Within r2SCAN, C12H8N2O6U in Cc, monoclinic is found to have a r2SCAN-calculated gap in the absence of spin-orbit effects of 2.41 eV.
PaBa2Tl3S6 in C2/m, monoclinic was studied in r2SCAN, where its r2SCAN-calculated gap in the absence of spin-orbit effects equals 1.91 eV.
Within r2SCAN, RbKMoSe4 in P21/m is found to have a r2SCAN-calculated gap in the absence of spin-orbit effects of 1.23 eV.
HgAg2Rb2Cl6 in R-3m, rhombohedral was studied in r2SCAN, where its r2SCAN-calculated gap in the absence of spin-orbit effects equals 1.42 eV.
K2Ta3Cl9 in C2/m was studied in r2SCAN, where its r2SCAN-calculated gap in the absence of spin-orbit effects equals 1.45 eV.
Ag5(AsO4)Se in P4/nmm was studied in r2SCAN, where its r2SCAN-calculated gap in the absence of spin-orbit effects equals 0.38 eV.
Within r2SCAN, Ta2YCs3O8 in P-3m1, trigonal is found to have a r2SCAN-calculated gap in the absence of spin-orbit effects of 5.20 eV.
TlAlC2O6 in R-3, rhombohedral was studied in r2SCAN, where its r2SCAN-calculated gap in the absence of spin-orbit effects equals 4.47 eV.
Ba3PoO6 in P2_1/c, monoclinic was studied in r2SCAN, where its r2SCAN-calculated gap in the absence of spin-orbit effects equals 2.27 eV.
FrSnS3 in P-1 was studied in r2SCAN, where its r2SCAN-calculated gap in the absence of spin-orbit effects equals 2.06 eV.
C18H18Cl2O in P-1, triclinic was studied in r2SCAN, where its r2SCAN-calculated gap in the absence of spin-orbit effects equals 4.33 eV.
Within r2SCAN, beryllia in I4/m, tetragonal is found to have a r2SCAN-calculated gap in the absence of spin-orbit effects of 7.23 eV. In experiments on BeO (wurtzite, P63mc), the band gap is 10.6 eV.
Within r2SCAN, Sn4Ca4Ba3 in Immm, orthorhombic is found to have a r2SCAN-calculated gap in the absence of spin-orbit effects of 0.28 eV.
Within r2SCAN, CaGeSe2 in P2_1/m, monoclinic is found to have a r2SCAN-calculated gap in the absence of spin-orbit effects of 1.01 eV.
Within r2SCAN, zinc molybdenum oxide in P-1, triclinic is found to have a r2SCAN-calculated gap in the absence of spin-orbit effects of 3.90 eV. As measured, it has an optical gap of 3.96 eV (roughly, as the cut-off of a 2 mm thickness, at an unstated temperature, by optical transmission, on a single crystal).
Within r2SCAN, Sr5As2OSe in Cmc2_1, orthorhombic is found to have a r2SCAN-calculated gap in the absence of spin-orbit effects of 1.38 eV.
Within r2SCAN, C16H14Cl2O3 in P21 is found to have a r2SCAN-calculated gap in the absence of spin-orbit effects of 2.64 eV.
AcHICl in R3m was studied in r2SCAN, where its r2SCAN-calculated gap in the absence of spin-orbit effects equals 4.37 eV.
cristobalite-type boron arsenate was studied in r2SCAN, where its r2SCAN-calculated gap in the absence of spin-orbit effects equals 5.52 eV.
bismuth triselenide in P-3m1, trigonal was studied in r2SCAN, where its r2SCAN-calculated gap in the absence of spin-orbit effects equals 0.76 eV. Experimentally, Bi2Se3 (trigonal layered, R-3m) has a band gap of 0.2 eV (optical measurement).
Within r2SCAN, magnesium thioaluminate in R-3m, rhombohedral is found to have a r2SCAN-calculated gap in the absence of spin-orbit effects of 2.49 eV. Experimentally, MgAl2S4 (Pnma) has a band gap of 4.14 eV (single crystal, 300 K, optical energy gap).
Within r2SCAN, orthorhombic barium difluoride in Pnma, orthorhombic is found to have a r2SCAN-calculated gap in the absence of spin-orbit effects of 7.75 eV. When BaF2 (Fm-3m) is measured, the band gap is 10.6 eV.
ScAg2Cs3Cl8 in P-3m1, trigonal was studied in r2SCAN, where its r2SCAN-calculated gap in the absence of spin-orbit effects equals 3.42 eV.
Within r2SCAN, CdCs3H5 in I4/mcm, tetragonal is found to have a r2SCAN-calculated gap in the absence of spin-orbit effects of 3.06 eV.